DFT results

CrFeCoGa intermetallic in No. 216, (110) surface plane, t_film = 4.0 Å by r²SCAN (remark: doubtful) -> magnetic moment 0.02 μB/atom
Rb2PbTe2 in Ibam, neutral Pb vacancy, 30-atom cell by HSE06 -> calculated widest gap near the Fermi level 1.430 eV, calculated gap between filled and empty levels 0.403 eV, net spin moment of the cell 2 μB, largest spin moment on one atom 0.162 μB
yttrium platinum gallium silicide Y2Pt4Ga3Si in No. 115, As atom occupying a Si lattice site (As_Si), sublattice concentration 1/4 by PET-OMat-S (machine-learned potential) -> substitution energy 0.59 eV
cesium platinum oxide Cs4PtO4 in No. 87, F atom occupying an O lattice site (F_O), sublattice concentration 1/16 by HSE12 -> density of states within about 0.4 eV of the Fermi level 0.282 states/eV per atom
Ag (metallic silver), (311) surface plane, t_film = 4.9 Å by PET-MAD-S 1.6 (machine-learned potential) -> surface energy 1.09 J/m2 [lab value: Ag (Fm-3m): mean surface energy 1.12 J/m² (solid at melting point)]
ordered Hf0.5Zr0.375Ti0.125 in No. 31 by HSE06 -> density of states within about 0.4 eV of the Fermi level 0.649 states/eV per atom
2H-molybdenum(IV) selenide in No. 194, Ni atom occupying a Mo lattice site (Ni_Mo), sublattice concentration 1/8 by r2SCAN+D3(BJ) -> lattice constant a 3.316 Å, lattice constant c 12.91 Å, mean distance from the doped site to its 6 nearest neighbours 2.463 Å, change in volume per atom 0.161 %
Ti2BN in No. 63, (100) surface plane, t_film = 7.8 Å by N12 -> work function 3.41 eV
TaCo in Cmcm, (110) surface, 8.5 Å film by HSE06 -> density of states within about 0.2 eV of the Fermi level 0.645 states/eV per atom
yttrium vanadium oxide YVO3 in No. 62 by HSE12s -> calculated band gap 3.29 eV [lab value: optical gap 1.6 eV (at a low temperature, by spectroscopic ellipsometry, on a single crystal)]
Ir2NiCu2Al3 intermetallic in No. 35, neutral interstitial N atom (N_i), 32 atoms per supercell, pure elements as reference by r²SCAN -> formation energy 1.36 eV
NiMn6Pd in Pmm2 by r²SCAN (remark: doubtful) -> density of states within about 0.4 eV of the Fermi level 0.914 states/eV per atom, spin polarisation near the Fermi level -24.50 %, largest spin moment on one atom 3.201 μB
manganese aluminum silicide MnAlSi in No. 107, (110) surface plane, t_film = 4.2 Å by PET-OMat-S (machine-learned potential) -> surface energy 1.55 J/m2
orthorhombic InS in Pnnm, Pt substituting for In, 1 in 16 by HSE06 (remark: doubtful: it includes the strain energy of another functional's geometry) -> substitution energy 2.72 eV
Ru3RhAl4 intermetallic in No. 123, (110) surface plane, t_film = 6.3 Å by r2SCAN+SOC (remark: doubtful: it includes the strain energy of another functional's geometry) -> surface energy 2.40 J/m2
nickel indium carbide Ni6In2C in No. 123, Cl atom occupying a C lattice site (Cl_C), sublattice concentration 1/4 by r2SCAN+rVV10 -> density of states within about 0.4 eV of the Fermi level 0.715 states/eV per atom